First-principles data

At the PBEsol level, ordered In0.5Al0.25Ga0.25O [C2, #5] shows a density of 4.910 g/cm³, a mean distance to the nearest neighbour of 1.965 Å, a lattice constant a of 7.670 Å, a lattice constant b of 7.581 Å, a lattice constant c of 5.159 Å and a β of the conventional cell of 118.3 °. At the r2SCAN level, Sr2WAlO6 [Fm-3m] shows a density of 6.910 g/cm³, a mean distance to the nearest neighbour of 2.077 Å, a lattice constant a of 7.738 Å and a mean distance from Sr to its 12 nearest neighbours of 2.736 Å. According to r2SCAN, Al7 Pd5 [I4mm, #107] has a density of 6.019 g/cm³, a mean distance to the nearest neighbour of 2.509 Å, a lattice constant a of 8.174 Å, a lattice constant c of 5.953 Å and a mean distance from the Al site to its first shell of neighbours of 2.669 Å. At the r2SCAN level, B8 Lu1 Sc3 [P6/mmm, #191] shows a density of 5.312 g/cm³, a mean distance to the nearest neighbour of 2.055 Å, a lattice constant a of 6.330 Å, a lattice constant c of 3.571 Å, a mean distance from Sc to its 12 nearest neighbours of 2.550 Å and a mean distance from Lu to its 12 nearest neighbours of 2.570 Å. According to r2SCAN, Au1 Bi3 Cu1 [P2_1/m, #11] has a density of 11.47 g/cm³, a mean distance to the nearest neighbour of 2.783 Å, a lattice constant a of 7.830 Å, a lattice constant b of 4.241 Å, a lattice constant c of 7.840 Å and a β of the conventional cell of 99.15 °. At the PBEsol level, Pb3SnTe4 [Cmmm] shows a density of 7.895 g/cm³, a mean distance to the nearest neighbour of 3.186 Å, a lattice constant a of 9.064 Å, a lattice constant b of 12.82 Å, a lattice constant c of 4.528 Å and a mean distance from the Sn site to its 6 nearest neighbours of 3.169 Å. According to r2SCAN, Pb1 Si1 Sn1 [P-3m1, #164] has a density of 6.178 g/cm³, a mean distance to the nearest neighbour of 2.704 Å, a lattice constant a of 4.431 Å, a lattice constant c of 11.19 Å and a mean distance from the Pb site to its 4 nearest neighbours of 2.798 Å. According to r2SCAN, Au1 Ba1 In1 Zn1 [R3m, #160] has a density of 7.673 g/cm³, a mean distance to the nearest neighbour of 2.950 Å, a lattice constant a of 4.600 Å, a lattice constant c of 18.23 Å and a mean distance from the Au site to its 6 nearest neighbours of 2.775 Å. According to r2SCAN, rock-salt GaP [Fm-3m] has a density of 4.998 g/cm³, a mean distance to the nearest neighbour of 2.558 Å, a lattice constant a of 5.115 Å and a shortest distance from Ga to another atom of 2.558 Å. Experiment gives GaP (zincblende, F-43m) a density of 4.13 g/cm³ (300 K). According to r2SCAN+D3(BJ), S1 Se7 Ti3 W1 [P3m1, #156] has a density of 5.903 g/cm³, a mean distance to the nearest neighbour of 2.529 Å, a lattice constant a of 3.409 Å, a lattice constant c of 25.50 Å and a mean distance from the Ti site to its 6 nearest neighbours of 2.532 Å. According to r2SCAN, Mg2 Pt1 Si1 [P6_3/mmc, #194] has a density of 6.697 g/cm³, a mean distance to the nearest neighbour of 2.641 Å, a lattice constant a of 4.275 Å, a lattice constant c of 8.517 Å and a mean distance from the Si site to its 3 nearest neighbours of 2.468 Å. Experiment gives it a = 4.254, c = 8.542 Å (diffraction). According to r2SCAN, Mg3 O6 Y2 [R3m, #160] has a density of 3.830 g/cm³, a mean distance to the nearest neighbour of 2.021 Å, a lattice constant a of 3.547 Å, a lattice constant c of 41.39 Å and a mean distance from the Y site to its first shell of neighbours of 2.229 Å. According to r2SCAN, AgSbSn2 [P4/mmm] has a density of 7.913 g/cm³, a mean distance to the nearest neighbour of 3.121 Å, a lattice constant a of 3.292 Å, a lattice constant c of 9.041 Å and a mean distance from the Sb site to its 12 nearest neighbours of 3.389 Å. According to r2SCAN, Ag1 Cd1 Sc1 Y1 [P4mm, #99] has a density of 6.434 g/cm³, a mean distance to the nearest neighbour of 3.024 Å, a lattice constant a of 3.559 Å, a lattice constant c of 7.215 Å and a mean distance from the Cd site to its 13 nearest neighbours of 3.279 Å. According to r2SCAN, CaCu4Sn [F-43m] has a density of 7.388 g/cm³, a mean distance to the nearest neighbour of 2.687 Å, a lattice constant a of 7.187 Å and a mean distance from the Sn site to its 16 nearest neighbours of 3.013 Å. At the r2SCAN level, Bi1 Sb3 Sc4 Te4 [I4mm, #107] shows a density of 6.263 g/cm³, a mean distance to the nearest neighbour of 2.955 Å, a lattice constant a of 5.798 Å, a lattice constant c of 19.95 Å and a mean distance from the Te site to its 5 nearest neighbours of 2.914 Å.